Simulation summary

HSE06 predicts that Cd_{In} in HgInAsSe in R3m, no. 160 (sublattice concentration 1/7) has a computed HOMO-LUMO gap of 0.000 eV. PBEsol predicts that SrPd2P4(100) in I4/mmm, no. 139 (13.8 Å thick film) (remark: doubtful) has a work function Φ of 4.33 eV. PBEsol gives neutral O_{i} in Nb2Rh3Ni3 in Pmmm, no. 47 (32-site supercell, all Δμ = 0 relative to the elemental phases) an E_form of 2.73 eV. r2SCAN gives ZnSnPSb in I2_12_12_1, no. 24 a unit-cell edge length a of 5.957 Å, a lattice parameter b of 5.993 Å and a lattice constant c of 12.02 Å. PBEsol gives neutral V_{Mo} in W7Mo in R-3m, no. 166 (supercell size: 32 atoms) (remark: doubtful) a DOS near EF (about ±0.4 eV) of 0.468 states/eV per atom. PBEsol gives FeNi4(100) in C2/m, no. 12 (3.6 Å thick film) an average nearest-neighbour interatomic distance of 2.359 Å, a film thickness t from the outermost nuclear positions of 2.520 Å and a shortest interatomic distance d_min of 2.353 Å. r2SCAN predicts that the (100) surface of InGaTe3 in C2 (19.1 Å film) (remark: doubtful: the cell's symmetry or starting geometry may have kept it from a lower structure) has a CBM depth below vacuum of 4.61 eV. HSE06 predicts that NbRh(101) in P4/mmm, no. 123 (4.6 Å thick film) (remark: doubtful: the cells may differ in a second way, such as a distortion that only some of them made, so their differences needn't come from the stated change) has a DOS near EF (about ±0.2 eV) of 0.945 states/eV per atom. PBEsol predicts that the (010) surface of CaMg5Pt6 in Cmmm (6.4 Å film) (remark: doubtful) has a DOS near EF (about ±0.2 eV) of 0.449 states/eV per atom. PBEsol predicts that BaRu2O6 in Pbam has a ΔHf of -1.49 eV/atom. PET-OMat-S (machine-learned potential) predicts that LaAg2Si2 in I4/mmm has an average volume per atom of 19.9 Å^3/atom. Experiment gives it a volume of 19.63 Å³/atom (diffraction). PET-OMAD-S (machine-learned potential) predicts that Ag substituting for Cu in Ca4Cu in P-1 (1 in 6) (remark: doubtful) has a substitution energy E_sub of -0.43 eV. r2SCAN gives Ni_{Zn} in kesterite-type Cu2ZnSnS4 (sublattice concentration 1/4) a substitution energy E_sub of 1.21 eV. DD-PBE0 gives a neutral Cu-on-Si antisite (site 1 of 2) in CuGaSi2O6 in R3 (40-atom cell) (remark: doubtful: the k-mesh, or the interpolation on it, may be too coarse) a computed HOMO-LUMO gap of 0.670 eV. PET-OMat-S (machine-learned potential) predicts that Zr2ZnSi in Amm2, no. 38 has a ΔHf of -0.61 eV/atom. HSEsol predicts that the (110) surface of RuRhAl2 in Fm-3m (6.3 Å film) (remark: doubtful: it includes the strain energy of another functional's geometry) has a surface energy per unit area of 2.71 J/m². LDA predicts that MnSeTe in P3m1, no. 156 has a computed E_gap of 0.00 eV. HSE06 predicts that the (001) surface of Nb2MoGe6 in C222 (13.4 Å film) (remark: doubtful: it includes the strain energy of another functional's geometry) has a surface energy per unit area of 1.83 J/m². PBEsol predicts that Sc2In2S in R-3m, no. 166 has a ΔHf of -0.97 eV/atom. PET-OMat-S (machine-learned potential) gives Sc_{W} in hexagonal WSi2 in P6_222, no. 180 (sublattice concentration 1/9) a substitution energy E_sub of -0.30 eV. EAM (force field) gives Ni4Co8PdPt3 in P3m1, no. 156 an elastic stiffness constant C44 of 52.05 GPa, a maximum phonon frequency at Γ (simulation cell) of 296.9 cm-1, an excess enthalpy over a mechanical mixture of P3m1 NiCo2Pd and P3m1 NiCo2Pt of 10.01 meV per atom, a ν (Hill average) of 0.358, a speed of sound (longitudinal, polycrystalline) of 4.648 km s⁻¹ and a vt (polycrystal) of 2.184 km s⁻¹. HISS predicts that In6P5As(100) in C2, no. 5 (6.3 Å thick film) has a computed E_gap of 1.34 eV. HSE06 gives a neutral vanadium-on-titanium antisite (site 4 of 4) in Ti4TaV3Si8 in Pmm2, no. 25 (32-site supercell, all Δμ = 0 relative to the elemental phases) (remark: doubtful: it includes the strain energy of another functional's geometry) an E_form of 0.43 eV. BEEF-vdW predicts that Ti substituting for Zr in ZrPdGe in Pnma (12.5% Ti) has a computed HOMO-LUMO gap of 0.000 eV.